First-principles data

MoNb14Ta in P4/mmm, no. 123, neutral vacant Nb site (Va_Nb) (site 1 of 5), 32-atom supercell by r2SCAN → mean outward relaxation of the nearest neighbours around the defect -0.142 Å, largest displacement of a host atom 0.143 Å
Cl6Cu2Mo, neutral vacant Cl site (Va_Cl) in a sheet, 36-atom supercell, elemental reference states by HSE06 (remark: doubtful: it includes the strain energy of another functional's geometry) → formation energy E_f 1.43 eV
In3GaP4 in R3m, Se substituting for P (site 4 of 8), 1 in 24 by PBEsol → theoretical largest gap near E_F 0.404 eV, theoretical energy of the lowest unoccupied state relative to the highest occupied state 0.000 eV [experiment: In0.75Ga0.25P (P63mc): band gap = 1.6 eV (nanostructure, 10 K, photoluminescence assigned to band-to-band emission)]
CdMg2Te4Zn in I-42m, no. 121, In incorporated on the Cd sublattice (In_Cd), on 1 of 4 sublattice sites by r2SCAN (remark: doubtful: the k-mesh, or the interpolation on it, may be too coarse) → avg. dopant–NN distance (4 neighbors) 2.976 Å
Cu4MoNi3 in Pmm2, no. 25 by PET-OMat-S (machine-learned potential) → bulk modulus B_0 173 GPa
(001) Nb3Ru surface in Cmcm, no. 63, d_slab = 9.0 Å by PBEsol → surface energy σ 2.65 J m-2
HfS2Se2Zr, atomically thin sheet by SOGGA → ionization potential (IP) 5.84 eV
CdHg5STe5 in Cm, neutral Te vacancy (site 3 of 5), 36-atom cell by HSE06 → theoretical largest gap near E_F 0.499 eV, theoretical energy of the lowest unoccupied state relative to the highest occupied state 0.499 eV
LiLuS2 in I41/amd by N12 (remark: doubtful: it includes the strain energy of another functional's geometry) → heat of formation -1.69 eV per atom
NbCu2Zn3 in P4/mmm, (110) surface, 6.0 Å film by r2SCAN+SOC (remark: doubtful: it includes the strain energy of another functional's geometry) → surface energy σ 1.74 J m-2
(11-20) CaGa2Pt2Sc surface in P-3m1, no. 164, d_slab = 6.6 Å by PBEsol → surface energy σ 1.45 J m-2
(110) N3O2Zr8 surface in C2/m, no. 12, d_slab = 5.5 Å by r2SCAN → DOS near E_F (about ±0.2 eV) 0.750 states/eV per atom
MoTe2 in P-6m2, no. 187, atomically thin sheet, 4-layer stack by rVV10 → cleaving energy 0.43 J m-2
(101) La4ScY4 surface in I4/mmm, no. 139, d_slab = 9.1 Å by vdW-DF → surface energy σ 1.08 J m-2
IrO6Sr3 in C2/m, no. 12 by PBEsol → volume 14.7 Å³ per atom
(010) CoNb2Si2 surface in C2/m, no. 12, d_slab = 7.3 Å by SG4 (remark: doubtful: it includes the strain energy of another functional's geometry) → surface energy σ 3.09 J m-2
AlInNi2Pd2Ti2 in P-4m2, no. 115, Fe incorporated on the Pd sublattice (Fe_Pd), on 1 of 8 sublattice sites by PBEsol → DOS near E_F (about ±0.4 eV) 0.775 states/eV per atom
BaBi2O6 in P-31m, (10-11) surface, 11.1 Å film by r2SCAN → surface energy σ 0.71 J m-2
MoS3SeTa in P-3m1, no. 164, neutral vacant Mo site (Va_Mo), 36-atom supercell, elemental reference states by BEEF-vdW (remark: doubtful: it includes the strain energy of another functional's geometry) → formation energy E_f 5.54 eV
Cu4ZnAl3 in Pmma, neutral Zn-on-Cu antisite (site 2 of 2), 32-atom cell by r2SCAN+D3(BJ)-ATM → DOS near E_F (about ±0.4 eV) 0.188 states/eV per atom
CsLiMgS2 in C2/m, no. 12 by GW (G₀W₀@HSE06) → theoretical largest gap near E_F 5.011 eV, theoretical energy of the lowest unoccupied state relative to the highest occupied state 5.011 eV
HfNiSi2Ti in Pmc21, no. 26 by SCAN → DOS near E_F (about ±0.4 eV) 0.463 states/eV per atom
Co6Ge6Zr in Immm, no. 71, As incorporated on the Ge sublattice (As_Ge) (site 3 of 3), on 1 of 12 sublattice sites by HSE06 → DOS near E_F (about ±0.4 eV) 0.313 states/eV per atom
Ru2Co3NiAl6 in Pmmm, Ga substituting for Al (next to 6 Al, 4 Co, 2 Ni and 2 Ru), 1 in 12 by r2SCAN (remark: doubtful) → DOS near E_F (about ±0.4 eV) 0.365 states/eV per atom, spin polarization around the Fermi energy 9.55 %, total spin moment per cell 0.881 μ_B, largest local spin magnetic moment μ_spin 0.751 μ_B
AsBi3Se3 in P21/m, no. 11 by r2SCAN → theoretical largest gap near E_F 0.721 eV, theoretical energy of the lowest unoccupied state relative to the highest occupied state 0.721 eV
Au5Mg2Pd5 in C2/m, no. 12, neutral Pd-on-Mg antisite defect (Pd_Mg), 36-atom supercell, elemental reference states by PBEsol → formation energy E_f 1.72 eV
(100) Nb2RuSi2 surface in P4/mbm, no. 127, d_slab = 9.1 Å by r2SCAN+rVV10 → work function 4.42 eV
AuTe2Cl in Cm, (010) surface, 6.0 Å film by HSE06 → theoretical band gap 0.00 eV
C5Si4W in R3m, no. 160, neutral interstitial O (O_i), 40-atom supercell, elemental reference states by PBEsol → formation energy E_f -0.83 eV
Ag2Al2Ca in P4/nmm, no. 129 by r2SCAN → volume 20.6 Å³ per atom
O3SnSr in P21/m, no. 11, P incorporated on the O sublattice (P_O) (site 2 of 3), on 1 of 18 sublattice sites by LDA → theoretical energy of the lowest unoccupied state relative to the highest occupied state 0.363 eV
S4Sc5Si in I4/m, no. 87 by LDA (remark: doubtful: it includes the strain energy of another functional's geometry) → heat of formation -1.93 eV per atom